First-principles data

Within r²SCAN, Cs2SrSn2SeS3 in #8 is found to have a mean atomic volume of 33.3 Å^3/atom.

Within HSE12, L12 Ni3Sn (+1.5% biaxial strain in the (001) plane) is found to have a mean atomic volume of 12.6 Å^3/atom. As measured, unstrained Ni3Sn (Pm-3m) has a volume of 13.03 Å³/atom (diffraction).

Ti6PdIn intermetallic in #200 was studied in HISS, where its mean atomic volume equals 16.7 Å^3/atom.

Within HSE, CuGaW2O8 (copper gallium tungsten oxide) in #15 is found to have a mean atomic volume of 10.9 Å^3/atom.

PbSnSSe in #25 was studied in DFT-LDA, where its mean atomic volume equals 25.6 Å^3/atom.

Nb4S3Se2Te3 in #156 was studied in rVV10, where its mean atomic volume equals 23.7 Å^3/atom.

Within r²SCAN, Al4PBiSb2 in R3m is found to have a mean atomic volume of 27.7 Å^3/atom.

Within HSE, Lu2N (lutetium nitride) in #164 is found to have a mean atomic volume of 19.2 Å^3/atom.

barium carbonate (BaCO3) in #160 (+1% biaxial strain in the (0001) plane) was studied in r²SCAN, where its mean atomic volume equals 14.9 Å^3/atom. When unstrained BaCO3 (Pnma) is measured, the volume is 15.19 Å³/atom (diffraction).

Within GGA-PBEsol, Ir5Ni in P4/mmm is found to have a mean atomic volume of 13.5 Å^3/atom.

Within SevenNet-l3i5 (machine-learned potential), Co2FeAl in Fm-3m (-2.4% uniaxial strain along [001]) is found to have a mean atomic volume of 11.6 Å^3/atom.

Ti3Cu4Ge2 (titanium copper germanide) in #189 was studied in HSE12s, where its mean atomic volume equals 14.1 Å^3/atom.

Within HSE, In4NSb2As in #6 is found to have a mean atomic volume of 27.3 Å^3/atom.

Within PET-OMat-S (machine-learned potential), B2NP in #115 (+1.5% biaxial strain in the (110) plane) is found to have a mean atomic volume of 8.8 Å^3/atom.

Y3Ag2Al intermetallic in #123 was studied in SCAN+rVV10, where its mean atomic volume equals 23.2 Å^3/atom.

Within GGA-PBEsol, Cu3TaSe2Te2 in #35 is found to have a mean atomic volume of 23.6 Å^3/atom.

Within r2SCAN+D3(BJ), Ti4Al intermetallic in #87 is found to have a mean atomic volume of 16.5 Å^3/atom.

Within PET-OMat-S (machine-learned potential), Ta2Pd in I4/mcm is found to have a mean atomic volume of 17.5 Å^3/atom.

SnSi6C in #111 (-1.2% biaxial strain in the (001) plane) was studied in MS2, where its mean atomic volume equals 18.3 Å^3/atom.

TaRu5Si4 (tantalum ruthenium silicide) in #123 (+1.5% biaxial strain in the (110) plane) was studied in r2SCAN+SOC, where its mean atomic volume equals 13.2 Å^3/atom.

MoWO6 in Cmm2 was studied in PET-MAD-S 1.6 (machine-learned potential), where its mean atomic volume equals 14.1 Å^3/atom.

TiRu2MoN4 (titanium ruthenium molybdenum nitride) in #156 was studied in PET-OMat-S (machine-learned potential), where its mean atomic volume equals 10.2 Å^3/atom.

Within GGA-PBEsol, Pd2Cd5Ag intermetallic in #65 is found to have a mean atomic volume of 17.6 Å^3/atom.

Within GGA-PBEsol, Ba2Ag2S2Se in #12 (-1.5% biaxial strain in the (001) plane) is found to have a mean atomic volume of 26.7 Å^3/atom.